| crystal | symmetry | system | theory | remark | top optical phonon [cm-1] | experiment |
|---|---|---|---|---|---|---|
| indium(II) selenide | - | 2D form | DFT (PBEsol) | without LO-TO splitting | 228 | - |
| MgCd2O3 | P-3m1 | +2% biaxial strain in the (0001) plane, other dimensions held | DFT (PBE) | without LO-TO splitting | 454 | - |
| Lu1 N1 Sc3 | Pm-3m, #221 | - | DFT (PBE) | without LO-TO splitting | 301 | - |
| Co1 Fe2 Mn2 | I4mm, #107 | - | PET-OMat-S (machine-learned potential) | without LO-TO splitting | 273 | - |
| wurtzite indium monoarsenide | - | - | DFT-LDA | without LO-TO splitting | 216 | InAs (P63mc): highest zone-centre phonon = 217.2 cm⁻¹ (nanostructure, 78 K, Raman scattering) |
| Fe6ZnGe | P2/m | - | MACE-MPA-0 (machine-learned potential) | without LO-TO splitting | 263 | - |
| Zn3SSeTe | P3m1 | - | SevenNet-0 (machine-learned potential) | without LO-TO splitting | 264 | - |
| Al5 As2 P2 Sb1 | Imm2, #44 | - | r2SCAN meta-GGA | without LO-TO splitting | 435 | - |
| Ag1 Al1 Cu2 | P2/m, #10 | - | EAM (force field) | without LO-TO splitting | 300 | - |
| Ge3SSe2 | P-3m1 | - | DFT (PBE) | without LO-TO splitting | 218 | - |
| In1 Sr3 | Fm-3m, #225 | - | DFT (PBE) | without LO-TO splitting | 113 | - |
| Co1 Fe2 Ni1 | Pmm2, #25 | - | EAM (force field) | doubtful: it relaxed to a cell whose proportions differ from the given one's by over 8%; without LO-TO splitting | 314 | - |